Calculated properties

Formula	Symmetry	Case	Functional	Remark	Result	experiment
α-As2Te3	C2/m	-	r2SCAN+rVV10	-	computed band gap 0.52 eV	band gap 1.0 eV (298 K)
NiIr<sub>7</sub>	#225	uniaxially strained by -1.5% along [110]	PET-OMat-S (machine-learned potential)	-	energy relative to the unstrained cell 4.841 meV/atom; uniaxial stress, positive in tension -7.464 GPa	-
Al<sub>12</sub>Mn	#204	ε<sub>biax</sub> = +0.75% in the (001) plane	rMS-RPBEl	-	computed band gap 0.00 eV	-
cubic barium hexafluorostannate	#225	-	GGA-PBEsol	doubtful	hole mass (harmonic mean over directions) 9.306 m_e	-
WCaS<sub>4</sub>	#88	-	HSE06 hybrid DFT	-	computed band gap 1.67 eV	-
Co<sub>5</sub>Mn<sub>2</sub>	#166	-	GGA-PBEsol	-	computed band gap 0.00 eV	-
Sc6IrCo5	Cmmm	+4.5% uniaxial strain along [001]	r2SCAN meta-GGA	-	computed band gap 0.00 eV	-
SnCa<sub>2</sub>O<sub>4</sub>	#55	ε<sub>biax</sub> = -1.5% in the (010) plane	PBEsol+D3(BJ)	-	mean electron effective mass 0.37 m_e	-
L10 NiFe	#123	under 8 GPa pressure	r2SCAN meta-GGA	-	lowest optical phonon at the zone centre (negative if imaginary) 222.9 cm⁻¹	-
NiPtSi<sub>2</sub>	#6	ε<sub>biax</sub> = -1.6% in the (001) plane	r2SCAN meta-GGA	-	volume 13.3 Å³/atom	-
Pt5Li4	I4/mmm	-	GAM	-	volume 15.5 Å³/atom	-
InGa4P4Sb	Cm	-	GAM	-	computed smallest direct gap 0.995 eV	-
PbSrO<sub>3</sub>	#167	-	MS-B86bl	-	formation energy -1.58 eV/atom	PbSrO3 (Pnma): formation enthalpy -949.4 kJ/mol (powder, 298.15 K, isoperibol solution calorimetry in 6M HCl)
NbMoIr6	P-6m2	+2.4% uniaxial strain along [1-100], other dimensions held	DFT-LDA	-	computed band gap 0.00 eV	-
NiMo<sub>7</sub>	#10	-	EAM (force field)	without LO-TO splitting	highest zone-center phonon frequency 296 cm-1	-
NiMgN	#123	-	vdW-DF3-opt1	-	elastic constant C33 599.5 GPa; elastic constant C44 47.35 GPa; Poisson's ratio (Hill average) 0.276; longitudinal speed of sound in a polycrystal 7.104 km/s; transverse speed of sound in a polycrystal 3.950 km/s; elastic Debye temperature 582.0 K	-